Simulation summary

[DFT (PBEsol)] InGa2P3 (P63mc), neutral Ga-on-P antisite (next to 4 Ga), 36-atom cell (remark: doubtful): net μ_spin per cell = 0.130 Bohr magnetons, max. atomic spin moment m_s = 0.010 Bohr magnetons
[DFT (PBEsol)] trigonal InGa₅As₃Sb₃ (P3m1): calculated energy separation between the highest filled and lowest empty states = 0.000 eV
[HSE06@PBE] monoclinic Al₈Te₂Se₃S₃ (Cm), free-standing 2D crystal, 1-layer: calculated minimum direct energy gap = 2.124 eV
[DFT (PBEsol)] trigonal CoCuAl₃ (P3m1): atomic volume = 13.9 A^3/atom
[DFT (PBEsol)] B2 MgSc (Pm-3m), (110) surface, 7.6 Å film: WF = 3.88 eV
[DFT (PBEsol)] tetragonal Ti₄CN (I-4m2), (100) surface, film thickness 6.2 Å: γ_surf = 2.07 J/m2
[PBE+D3] triclinic SnSi₂S₅O (P1) (remark: doubtful): average electron effective mass = 1.61 mₑ
[DFT (PBEsol)] Zr2Ta5C7 (P-1), neutral Zr-on-Ta antisite (site 3 of 3), 28-atom cell: average outward displacement of the defect's nearest neighbors = 0.045 Å, maximum change in position of a host atom = 0.050 Å
[DFT (PBEsol)] B₆P₅N, free-standing 2D crystal: nearest-neighbor distance averaged over all atoms = 1.703 Å, thickness t measured between outermost atomic centres = 0.000 Å, lattice constant a = 6.184 Å, lattice constant b = 8.167 Å, average distance between N and its 3 nearest neighbours = 1.502 Å, average distance between P and its 3 nearest neighbours = 1.847 Å
[r2SCAN meta-GGA] orthorhombic InGaAs₂ (Pmn2₁), (100) surface, film thickness 8.3 Å: calculated energy gap = 1.60 eV; vs lab value: bulk Ga0.5In0.5As (alloy, F-43m): band gap 0.81 eV
[HSE06@PBE] orthorhombic magnesium silicon nitride (Pna2₁): calculated largest energy gap near the Fermi level = 5.344 eV, calculated energy separation between the highest filled and lowest empty states = 5.344 eV; vs lab value: band gap 5.6 eV (wurtzite-type superstructure, orthorhombic, powder, X-ray absorption and emission spectroscopy)
[DFT (PBE)] hexagonal CaPt₅ (P6/mmm), point defect Sr(Ca), 1/6 substitution (remark: doubtful: it includes the strain energy of another functional's geometry): ΔE_sub = 0.02 eV
[r2SCAN meta-GGA] tellurium-I, (0001) surface, film thickness 8.0 Å: WF = 4.77 eV; vs lab value: Te (P3121): work function 5 eV (photoelectric)
[rev-vdW-DF2] ZrCl3 (P63/mcm), Hf substituting for Zr, under +1.6% of biaxial strain in the (0001) plane, 16.7% Hf (remark: doubtful): density of electronic states g(E) within roughly 0.4 eV on either side of the Fermi level = 0.677 states/eV per atom
[PBE+D3(BJ)] monoclinic ZrTiSe₄ (P2/m), free-standing 2D crystal, 1-layer: cleaving energy = 0.50 J/m2
[rVV10] hexagonal MoRu (P-6m2): density of electronic states g(E) within roughly 0.2 eV on either side of the Fermi level = 0.895 states/eV per atom, average band velocity magnitude at E_F = 5.116 10⁵ m/s